At the r2SCAN+rVV10 level, the (010) surface of C3S2 (Cmce) shows a surface energy σ of 0.13 J/m^2. According to r²SCAN, Sr2Ag3Sn (Pmc21) has a mass per unit volume of 6.43 g/cm^3, an energy relative to competing phases of 34 meV/atom, an E_coh per atom of 2.98 eV atom⁻¹ and a DOS at the Fermi level of 0.63 per eV per atom. At the the study of doping limits (r2SCAN, against HSE06's band edges) level, LiGeTaO5 (C2/c) shows an n-type doping limit below the conduction band minimum of 1.80 eV. According to r²SCAN, lithium magnesium orthophosphate (LiMgPO₄) (Pnma) has a K_0 of 97 GPa. According to r²SCAN, Hg₄TeS₃ (Pmn2₁) has a shear modulus of 13 GPa and a Young's modulus (Y) of 37 GPa. According to r²SCAN, Ga₃Cu₂Sr (P6/mmm) has a K_0 of 80 GPa. At the r²SCAN level, Al₃Cu₂Sr (P6/mmm) shows a current spin polarization (I_maj − I_min)/(I_maj + I_min) of 0.00 %, a minimum plasma frequency over all directions of 5.28 eV, an intraband plasma frequency maximised over crystal directions of 5.32 eV, a ρλ product of 15.6 10⁻¹⁶ Ω m², a best-axis resistivity scaling figure of merit ρ_0 × λ of 15.4 10⁻¹⁶ Ω m² and a ρλ figure of merit along the least favorable axis of 16.0 10⁻¹⁶ Ω m². At the r²SCAN level, Ga₂InTm₅ (I4/mcm) shows an average volume per atom of 25.3 Å3/atom. At the r²SCAN level, the (111) surface plane of Mg₃Al₄Ir(HPO₄)₄(PO₄)₄·8H₂O (P1) (remark: perhaps lowered by a distortion) shows a surface energy σ of 0.90 J/m^2. At the r2SCAN+rVV10 level, Rb2TiTe2Se (P-1) shows a net magnetic moment μ of 0.00 Bohr magnetons per atom. At the r²SCAN level, Pt₅Ir (P3̄m1) shows an enthalpy of formation of 0.03 eV atom⁻¹. According to r2SCAN+D4, germanium monotelluride (GeTe) (Pnma) has a K_0 of 23 GPa. Experimentally, GeTe (R3m) has a bulk modulus of 36.7 GPa (resonant ultrasound spectroscopy at room temperature). According to r²SCAN, Ti₅Te₈ (C2/m) has an enthalpy of formation of -0.86 eV atom⁻¹. At the r²SCAN level, molybdenum dinitride (MoN₂) (P6̄m2) shows a mass per unit volume of 7.26 g/cm^3, an energy relative to competing phases of 40 meV/atom and an E_coh per atom of 5.46 eV atom⁻¹. At the r2SCAN+rVV10 level, CdHg₄Se₅ (I4̄m2) shows a K_0 of 52 GPa. At the HSEsol level, SnAg₄₀Si₇O₃₂ (Cm) shows a calculated energy gap of 1.56 eV. According to r2SCAN+rVV10, a neutral silver vacancy in Ag₂KTe₂ (P2₁/m) has a change in total cell magnetization due to one vacancy of 0.00 μB. At the r2SCAN+rVV10 level, the (100) surface plane of K₂GeSe₄ (P2₁/c) shows an ionization potential (IP) of 5.07 eV. At the r2SCAN+rVV10 level, Zr₃MnS₈ (R3̄m) shows an average volume per atom of 22.3 Å3/atom. At the r²SCAN level, nickel orthotitanate (Ni₂TiO₄) (Fd3̄m) (remark: with most of the surface rearranged) shows a degree of elongation of the equilibrium particle shape of 1, a particle flatness (Wulff model) of 1, a mean specific surface energy of the Wulff polyhedron of 1.519 J/m^2, a 5 nm particle formation energy of -1.977 eV atom⁻¹ and a Wulff shape sphericity Ψ of 0.94. According to r²SCAN, Sc₂Li₄O₅ (R3m) has a shear modulus of 57 GPa and a Young's modulus (Y) of 145 GPa. According to HSE06, Ca₂SeS (I4̄2d) has a calculated min. direct gap of 4.22 eV and a calculated E_g^SOC of 4.12 eV. According to r2SCAN+rVV10, BaGaBi2 (Cmcm) has a mass per unit volume of 7.61 g/cm^3, an energy relative to competing phases of 120 meV/atom, an E_coh per atom of 3.11 eV atom⁻¹ and a DOS at the Fermi level of 0.56 per eV per atom. At the HSE06 level, KRb₃O₂ (C2/m) shows a calculated energy gap of 2.76 eV.